First-principles data

compound & space group & case & method & remark & result & measured \\
\hline
HfMnO$_{2}$Br$_{2}$ & Pmm2, orthorhombic & +2.4% uniaxial strain parallel to [010] & rev-vdW-DF2 & doubtful & effective mass of electrons 3.75 m_e & - \\
ordered ZnSe$_{0.5}$Te$_{0.5}$ & R3m, rhombohedral & - & Stillinger-Weber (force field) & - & polycrystalline shear modulus in the Voigt-Reuss-Hill approximation 32.74 GPa; VRH Young's modulus 86.20 GPa; stiffness matrix element C11 134.0 GPa; stiffness matrix element C12 61.95 GPa; stiffness matrix element C13 49.18 GPa; stiffness matrix element C33 118.8 GPa & - \\
Tl2Al5 & C2/m & - & PET-OMAD-S (machine-learned potential) & - & cell volume per atom 20.7 Å³/atom & - \\
V$_{5}$B$_{2}$Si & I4/mcm, tetragonal & - & GGA-PBE & - & calculated E$_{g}$ sampled on the k-grid (possibly larger than the full-zone gap, set to 0 when less than 0.1 eV) 0.00 eV & - \\
Co$_{2}$MnWP$_{2}$ & Pmn2$_{1}$, orthorhombic & - & GGA-PBEsol & - & longest Co bond length in the first coordination shell 2.249 angstrom & - \\
WSnS$_{2}$Se$_{2}$ & P3m1, trigonal & - & r²SCAN & - & electronic DOS g(E$_{F}$) 0.206 states/eV per atom & - \\
BaAl2HfO6 & R32 & - & GGA-PBE & - & calculated minimum vertical band gap 3.330 eV & - \\
SnGeSSe & Pm, monoclinic & - & rev-vdW-DF2 & - & unit-cell parameter a 4.430 angstrom; lattice constant b 3.934 angstrom; c-axis lattice parameter 11.07 angstrom; ρ 5.206 g/cm3; average nearest-neighbor distance 2.593 angstrom; conventional-cell β 90.08 ° & - \\
WTaCSi & R3m & - & r²SCAN & - & average DOS within approximately ±0.2 eV of the Fermi level 0.695 states/eV per atom; average Fermi velocity 4.355 10⁵ m/s & - \\
hexagonal lithium cobalt dioxide (LiCoO2) & P63mc & - & GGA-PBE & - & cell volume per atom 8.3 Å³/atom & LiCoO2 (R-3m): volume = 8.04 Å³/atom (298 K, diffraction) \\
SrCu3Ru4O12 & Im-3 & - & GGA-PBEsol & - & average DOS within approximately ±0.4 eV of the Fermi level 0.803 states/eV per atom; largest single-site spin moment (m$_{max}$) 0.000 μB & - \\
InBSbAs & Pmm2, orthorhombic & - & GGA-PBEsol & - & calculated bandgap energy 0.00 eV & - \\
ordered In$_{0.5}$Ga$_{0.5}$N & P3m1, trigonal & - & PET-OMAD-S (machine-learned potential) & - & wavenumber of the lowest-lying optical phonon at the Brillouin zone centre (negative if imaginary) 64.74 cm-1 & - \\
FeCdTe$_{2}$ & P$\bar{4}$m2, tetragonal & - & GGA-PBE & doubtful & average DOS within approximately ±0.4 eV of the Fermi level 0.691 states/eV per atom & - \\
YAl3C3 & P63/mmc & - & GGA-PBEsol & - & E$_{form}$ -0.34 eV atom⁻¹ & - \\
HfAsI & P3m1, trigonal & - & PET-OMAD-S+D3(BJ) (machine-learned potential) & - & B$_{0}$ 37 GPa & - \\
SbBiSeTe$_{2}$ & R3m, rhombohedral & - & PBE+D3(BJ) & - & ρ 7.193 g/cm3; average nearest-neighbor distance 3.018 angstrom; unit-cell parameter a 4.243 angstrom; c-axis lattice parameter 29.54 angstrom; average nearest-neighbor distance at the 6-coordinate Bi site 3.058 angstrom & - \\
dicobalt silicide (Co$_{2}$Si) & P6$_{3}$/mmc, hexagonal & at p = 6 GPa & GGA-PBEsol & - & cell volume per atom 10.1 Å³/atom & Co2Si (Pnma) at ambient pressure: volume = 10.89 Å³/atom (diffraction) \\
Pb$_{2}$Nb & P6$_{2}$22, hexagonal & - & PET-MAD-S 1.6 (machine-learned potential) & - & cell volume per atom 23.2 Å³/atom & - \\
PbCd3Se4 & Cm & - & PBE+D3(BJ) & doubtful: the k-points may have missed a band edge, or a crossing of bands & effective mass of electrons 0.33 m_e & - \\
ZrTa3Si4 & Pmm2 & - & SCAN & doubtful: it includes the strain energy of another functional's geometry & E$_{form}$ -0.26 eV atom⁻¹ & - \\
ε-cobalt monosilicide & - & +2% uniaxial strain parallel to [001] & GGA-PBEsol & - & wavenumber of the lowest-lying optical phonon at the Brillouin zone centre (negative if imaginary) 195.7 cm-1 & - \\
BiAuCl$_{4}$ & Cmmm, orthorhombic & - & r2SCAN+D3(BJ) & doubtful & direction-averaged hole mass m$_{h}$ (harmonic mean) 1.358 m_e & - \\
Co6AsP & C2 & -0.5% biaxial strain in the (010) plane & GGA-PBEsol & - & magnetization M 0.70 μ_B/atom & - \\
CaCH2O3Cl & C2/m & - & r²SCAN & - & shortest center-to-vertex distance in the Ca coordination polyhedron 2.432 angstrom; longest Ca bond length in the first coordination shell 2.497 angstrom & - \\
Zn4S3Te & Cm & -3% biaxial strain in the (001) plane, other dimensions held & HSE06@PBE & - & calculated bandgap energy 1.83 eV & - \\
TiWS$_{2}$Te$_{2}$ & P3m1, trigonal & - & rVV10 & - & ρ 6.627 g/cm3; average nearest-neighbor distance 2.566 angstrom; unit-cell parameter a 3.476 angstrom; c-axis lattice parameter 13.19 angstrom; average nearest-neighbor distance at the 6-coordinate Ti site 2.625 angstrom & - \\
TiNbCSi & P4/mmm, tetragonal & - & PET-MAD-S 1.6 (machine-learned potential) & - & cell volume per atom 13.6 Å³/atom & - \\
Co$_{4}$GePt & P$\bar{6}$m2, hexagonal & - & MACE-MPA-0 (machine-learned potential) & - & stiffness matrix element C44 26.48 GPa & - \\
hcp zinc metal & P6$_{3}$/mmc, hexagonal & under uniaxial strain of +2% in the [0001] direction, other dimensions fixed & GGA-PBEsol & - & calculated bandgap energy 0.00 eV & unstrained Zn (P63/mmc): band gap = 0 eV (a metal, no gap) \\
Sn$_{3}$SSe$_{2}$ & P$\bar{3}$m1, trigonal & - & r2SCAN+rVV10 & - & average DOS within approximately ±0.2 eV of the Fermi level 0.383 states/eV per atom & - \\
ordered Hf$_{0.5}$Zr$_{0.5}$O$_{2}$ & P$\bar{4}$m2, tetragonal & under uniaxial strain of +1.6% in the [110] direction, other dimensions fixed & WC & doubtful & direction-averaged hole mass m$_{h}$ (harmonic mean) 1.553 m_e & - \\